Computed values

1. ordered Hf0.5Zr0.5N in P-6m2, (11-20) surface, 4.7 Å thick film: DFT-PBEsol mean distance to the nearest neighbour 2.100 Å, distance between the film's outermost nuclei 3.034 Å, shortest distance between two atoms 2.044 Å
2. Ba3LaAs2 in C2/m, Pb substituting for As, 1 in 10: DFT-PBEsol lattice constant a 6.847 Å, lattice constant b 17.57 Å, lattice constant c 4.691 Å, mean distance from the doped site to its 9 nearest neighbours 3.504 Å, change in volume per atom 2.409 %
3. SbOBr, free-standing 2D crystal: DFT (LDA) highest zone-centre vibration of the computed cell 536.3 cm⁻¹
4. InGa2AlSb3As in Cm: DFT (LDA) volume 27.7 Å³ per atom
5. ordered Na0.5Li0.5SbSe2 in Cm, (010) surface, 5.7 Å thick film: HSE06@PBE calculated band gap 1.06 eV
6. ordered Ga0.4Al0.6As0.2Sb0.8 in Imm2: DFT-PBE lowest optical phonon at the zone centre (negative if imaginary) 45.07 cm⁻¹
7. cubic antiperovskite MgCNi3: optB88-vdW (remark: doubtful) density of states within about 0.4 eV of the Fermi level 0.659 states/eV per atom
8. BaCaPd4As4 in I4/mmm: DFT-PBEsol density of states within about 0.4 eV of the Fermi level 0.435 states/eV per atom, energy of mixing from BaPd2As2 and CaPd2As2 in the P4/mmm structure 16.74 meV/atom
9. Cs2IrCl6 in Fm-3m: DFT-PBEsol lattice constant a 10.13 Å, density 4.285 g/cm³, mean distance to the nearest neighbour 2.604 Å, shortest distance between two atoms 2.322 Å; vs experiment: a = 10.212 Å
10. ordered Cd0.25Mg0.5Hg0.25S0.25Te0.75 in Pmm2: DFT-PBE (remark: doubtful) mean electronic relative permittivity 7.862, long-wavelength refractive index (mean over directions) 2.804
11. TiMoN in P31m: DFT-PBE density of states within about 0.4 eV of the Fermi level 0.505 states/eV per atom
12. TeO2 in P43212, (001) surface, 9.3 Å thick film: DFT-PBEsol calculated smallest direct gap 2.663 eV; vs experiment: bulk TeO2 (alpha-TeO2 (paratellurite), P41212): smallest direct gap 3.79 eV (powder, diffuse reflectance spectroscopy)